180° domain wall on the (010) plane of Pca2_1 Zr0.964Si0.036O2, tetragonal order parameter reversed, polar layers in phase, local symmetry Pbca, one randomly generated arrangement with 168 sites / r2SCAN+rVV10 / a-axis lattice constant of the single-domain state 5.278 angstrom / lattice constant b (of a single domain) 5.059 Å / c-axis lattice parameter (single domain) 5.070 angstrom
polar Pca2₁ phase of ZrO2 with 9.38 cat.% Zn and compensating vacancies on 4.69% of O sites, stress-free, Zr29Zn3O61 SQS supercell, one configuration / HSE (remark: not checked against measurements) / a-axis lattice constant 5.242 angstrom / b-axis lattice constant 5.049 angstrom / c-axis lattice constant 5.109 angstrom
Ruddlesden-Popper phase Sr4Ti3O10, (001) film at +1% biaxial strain, space group Cmce, the ideal Ruddlesden-Popper cell's axes a ≤ b / DFT-LDA (remark: not checked against measurements; one mode may be slightly unstable) / a-axis lattice constant 3.888 angstrom / b-axis length 3.888 angstrom / c lattice parameter 27.555 angstrom / cell volume per formula unit 208.22 Å3 / mean octahedron–anion–octahedron bond angle 175.2 deg
AuCd-type IrMo, c > a > b / r²SCAN / cell parameter a 4.431 angstrom / cell length b 2.759 angstrom / c lattice constant 4.820 angstrom [measured: a = 4.429, b = 2.752, c = 4.804 Å (diffraction, on the paper's own axes)]
polar orthorhombic (Pca21) Hf0.5Zr0.5O2 with In on 12.5% of the cation sites and Ta on 12.5% of the cation sites, stress-free, Hf12Zr12In4Ta4O64 SQS supercell, one configuration / r2SCAN+rVV10 (remark: not checked against measurements) / a-axis lattice constant 5.251 angstrom / b-axis lattice constant 5.024 angstrom / c-axis lattice constant 5.062 angstrom
zinc blende GaN with Lu on 8.33% of the cation sites, stress-free, one quasi-random Ga44Lu4N48 cell / DFT-LDA (remark: not checked against measurements) / a-axis lattice constant 4.505 angstrom
La-substituted AlN in the layered hexagonal phase, kept flat, with La at 16.7% cation-site occupancy, Al40La8N48 SQS supercell, one configuration, coherent with wurtzite (0001) at +3% biaxial strain / r²SCAN (remark: not checked against measurements) / a-axis lattice constant 3.348 angstrom / c-axis lattice constant 4.803 angstrom
Zr3Cu4Si2 (P-62m) / r²SCAN / cell parameter a 6.332 angstrom / c lattice constant 3.987 angstrom [measured: a = 6.372, c = 3.98 Å (diffraction)]
anatase cell of 8 TiO2 units with 1 of its titanium atoms replaced by germanium, P-42m symmetry, no external stress, undistorted anatase cell axes, a ≤ b / GGA-PBEsol (remark: not checked against measurements) / a-axis lattice constant 3.754 angstrom / b-axis length 3.754 angstrom / c lattice parameter 9.581 angstrom / cell volume per formula unit 33.75 Å3
a random fcc Ag0.75Zn0.25 alloy / r²SCAN / lattice parameter (a) 4.041 angstrom / average Ag-Ag bond length 2.883 angstrom / ⟨d(Ag-Zn)⟩ 2.821 angstrom / average Zn-Zn bond length 2.869 angstrom
wurtzite AlN with Be on 12.5% of the cation sites and Si on 12.5% of the cation sites, stress-free, one quasi-random Al36Be6Si6N48 cell / GGA-PBEsol (remark: not checked against measurements) / a-axis lattice constant 3.061 angstrom / c-axis lattice constant 4.907 angstrom
polar Pca2₁ phase of Hf0.5Zr0.5O2 with 3.12 cat.% Ca and compensating vacancies on 1.56% of O sites, film orientation (001), 0% biaxial strain, Zr16Hf15CaO63 simulation cell, one quasi-random structure / DFT-LDA (remark: not checked against measurements) / a-axis lattice constant 5.199 angstrom / b-axis lattice constant 5.001 angstrom / c-axis lattice constant 5.035 angstrom
ZnO (wurtzite), In content 12.5% of cation sites, compensating cation vacancies 6.25% of cation sites, stress-free, Zn39In6O48 SQS supercell, one configuration / DFT-LDA (remark: not checked against measurements) / a-axis lattice constant 3.247 angstrom / c-axis lattice constant 5.096 angstrom
LuRh3B2 (P6/mmm) / r²SCAN / cell parameter a 5.355 angstrom / c lattice constant 3.1071 angstrom
wurtzite AlN with Ti on 4.17% of the cation sites and C on 4.17% of the anion sites, stress-free, Al46Ti2C2N46 SQS supercell, one configuration / r²SCAN (remark: not checked against measurements) / a-axis lattice constant 3.126 angstrom / c-axis lattice constant 4.979 angstrom
16-formula-unit anatase TiO2 cell containing 1 substitutional Be_Ti and 2 interstitial H_i, lowest in energy of the arrangements tried, cell shape and volume relaxed, space group P1, parent anatase cell axes with a ≤ b / DFT-LDA (remark: not checked against measurements) / a-axis lattice constant 3.733 angstrom / b-axis length 3.749 angstrom / c lattice parameter 9.479 angstrom / cell volume per formula unit 33.17 Å3 / maximum angular distortion of the unit cell from 90° 0.4 deg